When Bi$_3$AlO$_6$ (No. 146) (at 9 GPa) is calculated with r2SCAN meta-GGA, the unit-cell edge length a is 5.777 Å, the cell parameter along the c axis is 13.36 Å, the mass per unit volume is 9.680 g/cc, the ⟨d$_{NN}$⟩ is 2.028 Å and the ⟨d⟩ from the Bi site to its 6 NNs is 2.354 Å.
When V$_3$CP (No. 63) (-1% equibiaxial strain in (001)) is calculated with r2SCAN meta-GGA, the unit-cell edge length a is 3.080 Å, the b is 9.532 Å, the cell parameter along the c axis is 7.544 Å, the mass per unit volume is 5.873 g/cc, the ⟨d$_{NN}$⟩ is 2.080 Å and the distance from vanadium to the closest atom in its first coordination shell is 1.975 Å.
We ran DFT (PBEsol) on Fe$_3$NiSi$_4$ (No. 146) and found that its unit-cell edge length a is 6.228 Å, its cell parameter along the c axis is 7.713 Å, its mass per unit volume is 6.510 g/cc, its ⟨d$_{NN}$⟩ is 2.279 Å, its distance from iron to the closest atom in its first coordination shell is 2.266 Å and its maximum first-shell Fe–neighbour separation r$_{max}$ is 2.739 Å.
When TiPtGa (P63/mmc) is calculated with r2SCAN meta-GGA, the unit-cell edge length a is 4.376 Å, the cell parameter along the c axis is 5.511 Å, the mass per unit volume is 11.37 g/cc and the ⟨d$_{NN}$⟩ is 2.603 Å.
We ran HSE06 hybrid DFT on Zr$_3$Pt$_2$NiGe$_3$ (No. 156) (+1% equibiaxial strain in (11$\bar{2}$0)) and found that its unit-cell edge length a is 4.308 Å, its cell parameter along the c axis is 10.59 Å, its mass per unit volume is 9.256 g/cc, its ⟨d$_{NN}$⟩ is 2.591 Å, its distance from platinum to the closest atom in its first coordination shell is 2.630 Å and its maximum first-shell Pt–neighbour separation r$_{max}$ is 2.709 Å.
When Hg3ZnS2Se2 (P3m1) (+1% uniaxial strain along [1-100]) is calculated with r2SCAN meta-GGA, the unit-cell edge length a is 4.190 Å, the cell parameter along the c axis is 13.89 Å, the mass per unit volume is 7.047 g/cc, the ⟨d$_{NN}$⟩ is 2.526 Å, the distance from zinc to the closest atom in its first coordination shell is 2.449 Å and the maximum first-shell Zn–neighbour separation r$_{max}$ is 2.503 Å.
When PdNi$_8$CuSn$_2$ (No. 156) is calculated with r2SCAN meta-GGA, the unit-cell edge length a is 4.118 Å, the cell parameter along the c axis is 10.14 Å, the mass per unit volume is 9.778 g/cc and the ⟨d$_{NN}$⟩ is 2.481 Å.
We ran r2SCAN meta-GGA on Sn$_4$Si$_9$C (No. 8) (-1.6% [001] uniaxial strain) and found that its unit-cell edge length a is 17.02 Å, its b is 3.922 Å, its cell parameter along the c axis is 9.653 Å, its mass per unit volume is 4.083 g/cc, its ⟨d$_{NN}$⟩ is 2.295 Å and its distance from carbon to the closest atom in its first coordination shell is 1.919 Å.
We ran DFT (PBEsol) on Re5Ga (Cmmm) and found that its unit-cell edge length a is 3.943 Å, its b is 11.18 Å, its cell parameter along the c axis is 3.952 Å, its mass per unit volume is 19.08 g/cc and its ⟨d$_{NN}$⟩ is 2.672 Å.
We ran r2SCAN meta-GGA on Zr$_2$Ni$_{12}$Si$_7$ (No. 147) and found that its unit-cell edge length a is 9.143 Å, its cell parameter along the c axis is 3.545 Å, its mass per unit volume is 7.010 g/cc, its ⟨d$_{NN}$⟩ is 2.314 Å, its distance from nickel to the closest atom in its first coordination shell is 2.259 Å and its maximum first-shell Ni–neighbour separation r$_{max}$ is 2.740 Å.
We ran DFT (PBEsol) on Ni$_3$Pt$_4$Cu (No. 123) (at 10 GPa) and found that its unit-cell edge length a is 2.667 Å, its cell parameter along the c axis is 14.03 Å, its mass per unit volume is 16.97 g/cc, its ⟨d$_{NN}$⟩ is 2.569 Å, its distance from nickel to the closest atom in its first coordination shell is 2.560 Å and its maximum first-shell Ni–neighbour separation r$_{max}$ is 2.667 Å.
When Co9ZnGa2 (P4/mmm) (at 8 GPa) is calculated with DFT (PBEsol), the unit-cell edge length a is 3.494 Å, the cell parameter along the c axis is 10.46 Å, the mass per unit volume is 9.559 g/cc, the ⟨d$_{NN}$⟩ is 2.464 Å, the distance from zinc to the closest atom in its first coordination shell is 2.461 Å and the maximum first-shell Zn–neighbour separation r$_{max}$ is 2.471 Å.
We ran r2SCAN meta-GGA on TiCrMo2C2N2 (P-3m1) and found that its unit-cell edge length a is 2.845 Å, its cell parameter along the c axis is 22.15 Å, its mass per unit volume is 7.352 g/cc and its ⟨d$_{NN}$⟩ is 2.116 Å.
We ran r2SCAN meta-GGA on LaPtGa$_2$ (No. 65) (-3% equibiaxial strain in (010)) and found that its unit-cell edge length a is 4.171 Å, its b is 18.69 Å, its cell parameter along the c axis is 4.188 Å, its mass per unit volume is 9.630 g/cc, its ⟨d$_{NN}$⟩ is 2.684 Å and its distance from platinum to the closest atom in its first coordination shell is 2.511 Å.
When LaAlO3 (Pm-3m) is measured, a = 3.818 Å (ideal cubic perovskite). When LaAlO3 (pseudocubic perovskite, R-3c) is measured, the density is 6.51 g/cm³ (single crystal, 298 K). When cubic LaAlO$_3$ (No. 221) is calculated with r2SCAN meta-GGA, the unit-cell edge length a is 3.784 Å, the mass per unit volume is 6.556 g/cc and the ⟨d$_{NN}$⟩ is 2.049 Å.
When ordered Sc$_{0.5}$Ga$_{0.5}$N (No. 156) (at 3 GPa) is calculated with r2SCAN meta-GGA, the unit-cell edge length a is 3.355 Å, the cell parameter along the c axis is 5.226 Å, the mass per unit volume is 4.650 g/cc and the ⟨d$_{NN}$⟩ is 1.979 Å.
When Pd$_3$Ni$_{13}$ (No. 187) (at 2.5 GPa) is calculated with DFT (PBEsol), the unit-cell edge length a is 5.016 Å, the cell parameter along the c axis is 8.175 Å, the mass per unit volume is 10.09 g/cc, the ⟨d$_{NN}$⟩ is 2.456 Å, the distance from palladium to the closest atom in its first coordination shell is 2.508 Å and the maximum first-shell Pd–neighbour separation r$_{max}$ is 2.555 Å.
Experiment gives Bi3Se4 (R-3m) at ambient pressure a = 4.22, c = 40.4 Å (diffraction). We ran r2SCAN+D3(BJ) on Bi$_3$Se$_4$ (No. 166) (at 2 GPa) and found that its unit-cell edge length a is 4.298 Å, its cell parameter along the c axis is 36.27 Å, its mass per unit volume is 8.093 g/cc, its ⟨d$_{NN}$⟩ is 2.887 Å, its distance from selenium to the closest atom in its first coordination shell is 2.840 Å and its maximum first-shell Se–neighbour separation r$_{max}$ is 3.121 Å.
When Zr$_4$FeN$_2$ (No. 63) (FM ordering) is calculated with DFT (PBEsol), the unit-cell edge length a is 3.243 Å, the b is 10.90 Å, the cell parameter along the c axis is 11.55 Å, the mass per unit volume is 7.301 g/cc and the ⟨d$_{NN}$⟩ is 2.293 Å.
When AuCu2GaS4 (I-42m) (-1% biaxial strain in the (001) plane) is calculated with r2SCAN meta-GGA, the unit-cell edge length a is 5.345 Å, the cell parameter along the c axis is 10.64 Å, the mass per unit volume is 5.704 g/cc, the ⟨d$_{NN}$⟩ is 2.289 Å, the distance from gallium to the closest atom in its first coordination shell is 2.286 Å and the maximum first-shell Ga–neighbour separation r$_{max}$ is 2.286 Å.
When SnGe$_4$C (No. 8) (-0.5% [001] uniaxial strain) is calculated with r2SCAN meta-GGA, the unit-cell edge length a is 12.82 Å, the b is 3.829 Å, the cell parameter along the c axis is 5.466 Å, the mass per unit volume is 5.737 g/cc, the ⟨d$_{NN}$⟩ is 2.207 Å and the distance from carbon to the closest atom in its first coordination shell is 1.991 Å.
In experiments on FeGe2 (tetragonal, I4/mcm), the density is 7.7 g/cm³. We ran DFT (PBEsol) on FeGe$_2$ (No. 123) ((001)-layered antiferromagnetic order) and found that its unit-cell edge length a is 2.815 Å, its cell parameter along the c axis is 5.350 Å, its mass per unit volume is 7.879 g/cc and its ⟨d$_{NN}$⟩ is 2.457 Å.
When ordered Ba$_{0.75}$Ca$_{0.25}$S (No. 123) is calculated with HSE06 hybrid DFT, the unit-cell edge length a is 4.441 Å, the cell parameter along the c axis is 12.47 Å, the mass per unit volume is 3.920 g/cc and the ⟨d$_{NN}$⟩ is 3.016 Å.
As measured, LiCrO2 (R-3m) has a = 2.899, c = 14.418 Å (powder XRD). When layered LiCrO$_2$ (No. 166) (non-spin-polarized) is calculated with DFT (PBEsol), the unit-cell edge length a is 2.694 Å, the cell parameter along the c axis is 14.96 Å, the mass per unit volume is 4.818 g/cc and the ⟨d$_{NN}$⟩ is 1.979 Å.